Calculated properties

Cu2MnSnTe4 (I-42m) was studied in r2SCAN+rVV10, where its first-order pressure coefficient of the electronic gap equals 24.0 meV/GPa, its calculated dE_g/d ln V equals -1.23 eV, its calculated logarithmic volume derivative of the minimum direct bandgap equals -1.23 eV, its volume scaling exponent of the magnetic moment equals 0.14 and its bulk modulus (K) equals 51.1 GPa.
Within r2SCAN meta-GGA, rock-salt magnesium selenide (Fm-3m) is found to have a first-order pressure coefficient of the electronic gap of 26.4 meV/GPa, a calculated dE_g/d ln V of -1.75 eV, a calculated logarithmic volume derivative of the minimum direct bandgap of -7.14 eV and a bulk modulus (K) of 66.2 GPa. As measured, it has a bulk modulus of 62.8 GPa (powder, energy-dispersive X-ray diffraction under pressure).